DFT results

| Crystal | Space group | Case | Theory | Remark | Atomic volume [Å³ per atom] | experimental value |
|---|---|---|---|---|---|---|
| Nb2ReTi | #10 | biaxially strained by +1.2% in the (001) plane | PBEsol | - | 16.4 | - |
| FeNi | #221 | external pressure of 7.5 GPa | MACE-MPA-0 (machine-learned potential) | - | 11.3 | FeNi (P4/mmm) at ambient pressure: volume = 11.49 Å³/atom (diffraction) |
| AgMn2Te4 | #227 | - | PET-OMat-S (machine-learned potential) | - | 27.6 | - |
| Sc3Ga2AlN6 | Cm | - | PBEsol | - | 10.2 | - |
| Al5Cu3Zn2 | #8 | ε_[001] = +1.2%, uniaxial | PET-OMAD-S (machine-learned potential) | - | 14.6 | - |
| titanium dichloride | #164 | - | LDA | - | 17.8 | - |
| Al2NiPt | #123 | - | CHGNet 0.3.0 (machine-learned potential) | - | 13.4 | - |
| AsCs2PTa | #71 | - | PBEsol | doubtful: it relaxed to a cell whose proportions differ from the given one's by over 8% | 34.0 | - |
| monoclinic CuMnO2 | - | - | CHGNet 0.3.0 (machine-learned potential) | not the ground state | 12.1 | volume = 11.38 Å³/atom (diffraction) |
| indium(III) phosphide | #205 | - | PBEsol | - | 23.0 | InP (F-43m): volume = 25.41 Å³/atom (diffraction) |
| GeN8Si5 | #166 | external pressure of 12 GPa | GFN1-xTB (tight binding) | - | 8.8 | - |
| GaInMgO4 | #160 | - | PBE | - | 12.1 | - |
| Tm4MnS7 | Cm | - | PBE | - | 21.3 | - |
| α-magnesium sulphate | - | - | r²SCAN | - | 10.9 | volume = 10.96 Å³/atom (4 K, diffraction) |
| BaCaHf2O6 | #38 | - | r²SCAN | - | 13.9 | - |
| CuZnTe2 | Pmc21 | - | PBEsol | - | 26.5 | - |
| C1b MnNiSb | - | - | SevenNet-0 (machine-learned potential) | - | 17.3 | volume = 17.23 Å³/atom (diffraction) |
| PtNiAgCu5 | Pmm2 | -0.75% uniaxial strain along [001] | EAM (force field) | - | 12.6 | - |
| purple plague (AuAl2) | #225 | external pressure of 5 GPa | PBEsol | - | 17.4 | AuAl2 (Fm-3m) at ambient pressure: volume = 18.00 Å³/atom (diffraction) |
| PtS4Zr | #12 | biaxially strained by -1.5% in the (100) plane | PBE+D3(BJ) | - | 19.7 | - |
| Ag3AuI4In4N4 | #5 | ε_[010] = +1.2%, uniaxial | PBE | - | 25.3 | - |
| Ce2FeRuSi2 | #115 | - | PBEsol | - | 18.3 | - |
| Co3NiSb2As6 | P2/m | - | PBE | - | 17.2 | - |
| CuF8Ir | #44 | - | PET-OMat-S+D3(BJ) (machine-learned potential) | - | 13.5 | - |